First-principles data

The neutral La vacancy (V_La) (site 3 of 3) in Ir3La7 (P63mc, no. 186) (40-atom host supercell, La-rich regime) was studied in r²SCAN, where its formation energy equals 1.91 eV. Within PET-OMat-S (machine-learned potential), Sn2Ge5C (Pm, no. 6) is found to have a bulk modulus of 59 GPa. The (100) surface of KFeAgF6 (C2) (5.9 Å film) was studied in GGA-PBEsol, where its largest spin moment on one atom equals 3.496 μB. A (100) film of CuNb2O6 (about 11 Å thick (on the ordered crystal's own axes), with Se for the outermost O) was studied in GGA-PBEsol, where its net magnetic moment equals 0.02 μB per atom. HfLa2MgO6(11-20) surface (R-3, no. 148) (film thickness 5.7 Å) was studied in HISS, where its ionization potential equals 6.96 eV. Within optPBE-vdW, Ti substituting for Hf in Hf4AlP (I422) (1 in 16) is found to have a density of states within about 0.4 eV of the Fermi level of 0.516 states/eV per atom. Within GGA-PBEsol, GaCu2RhSc4(10-10) surface (R-3m, no. 166) (film thickness 6.6 Å) is found to have a work function of 3.50 eV. Within r²SCAN, the neutral As vacancy (V_As) (site 1 of 3) in GaIn6P4As3 (Cm, no. 8) (28-atom simulation cell, with respect to the elemental phases) is found to have a formation energy of 3.01 eV. SnRu5Hf4 (P4/mmm, no. 123) was studied in HISS, where its theoretical band gap equals 0.00 eV. A neutral Te-on-P antisite in UPTe (I4/mmm) (30-atom cell) was studied in GGA-PBEsol, where its density of states within about 0.4 eV of the Fermi level equals 2.027 states/eV per atom, its spin polarisation near the Fermi level equals 67.72 %, its net spin moment of the cell equals 16.49 μB and its largest spin moment on one atom equals 1.556 μB. Within N12, Zn substituting for Cu in Cs4Cu2SbBi (Amm2) (25% Zn) (remark: doubtful: the moment doesn't fit the electron count, so bands are partly filled on this k-mesh) is found to have a net spin moment of the cell of 0.731 μB and a largest spin moment on one atom of 0.051 μB. Within RS-DDH, Ge substituting for S (site 1 of 3) in AgCd2GaS4 (Pmn21) (1 in 16) (remark: doubtful) is found to have a theoretical widest gap near the Fermi level of 1.270 eV. Measurements on undoped AgCd2GaS4 (Pmn21) find a band gap of 2.28 eV (single crystal, 297 K, optical absorption edge). Within HSE, a P atom occupying a Sb lattice site (P_Sb) (site 3 of 4) in Al2In3AsSb4 (C2, no. 5) (substitution level 1/12) is found to have a theoretical widest gap near the Fermi level of 0.808 eV and a theoretical gap between filled and empty levels of 0.808 eV. The neutral Sc vacancy (V_Sc) (8-fold site) in GaPt3Sc4 (R-3m, no. 166) (32-atom host supercell) was studied in r²SCAN, where its density of states within about 0.4 eV of the Fermi level equals 0.577 states/eV per atom. Neutral interstitial Br (Br_i) in ordered Cs0.75Rb0.25Br (I4/mmm, no. 139) (32-atom host supercell) was studied in DD-RSH-CAM, where its theoretical gap between filled and empty levels equals 4.102 eV, its net spin moment of the cell equals 1 μB and its largest spin moment on one atom equals 0.435 μB. Within vdW-DF2, a Mg atom occupying an In lattice site (Mg_In) (6-fold site) in Sn3In7 (P63mc, no. 186) (substitution level 1/28) is found to have a density of states within about 0.4 eV of the Fermi level of 0.610 states/eV per atom. Within r²SCAN, Cr2LaP2(101) surface (I4/mmm, no. 139) (film thickness 3.6 Å) (remark: doubtful) is found to have a surface energy of 1.12 J/m². Within MS0, Sb substituting for Sn in La2Pt3Sn (P63/mmc) (1 in 6) (remark: doubtful: it includes the strain energy of another functional's geometry) is found to have a substitution energy of -0.55 eV. Neutral Zn on the Y site (Zn_Y) (8-fold site) in Zn3FeY4 (P4/mmm, no. 123) (32-atom host supercell) was studied in HSE (remark: doubtful: the cells may be in different spin or electronic states, so their differences needn't come from the stated change), where its density of states within about 0.4 eV of the Fermi level equals 0.555 states/eV per atom, its spin polarisation near the Fermi level equals -4.82 %, its net spin moment of the cell equals 6.69 μB and its largest spin moment on one atom equals 2.819 μB. Neutral interstitial F (F_i) in FrIBrCl (R3m, no. 160) (32-atom simulation cell, with respect to the elemental phases) was studied in HSE, where its formation energy equals -0.65 eV. Within GGA-PBEsol, a Ga atom occupying a Sn lattice site (Ga_Sn) in SnLa3O3 (C2/m, no. 12) (substitution level 1/4) (remark: doubtful) is found to have a substitution energy of 0.82 eV. Al2Sc(10-10) surface (P63/mmc, no. 194) (film thickness 4.6 Å) was studied in HSE (remark: doubtful: it includes the strain energy of another functional's geometry), where its surface energy equals 1.36 J/m². Al substituting for Pb in PbGeI4 (C2/m) (16.7% Al) was studied in DD-RSH-CAM, where its theoretical widest gap near the Fermi level equals 1.408 eV, its theoretical gap between filled and empty levels equals 1.090 eV, its net spin moment of the cell equals 1 μB and its largest spin moment on one atom equals 0.419 μB. Ti substituting for Hf in HfZrSn (P31m) (1 in 9) was studied in HSE, where its density of states within about 0.4 eV of the Fermi level equals 0.433 states/eV per atom.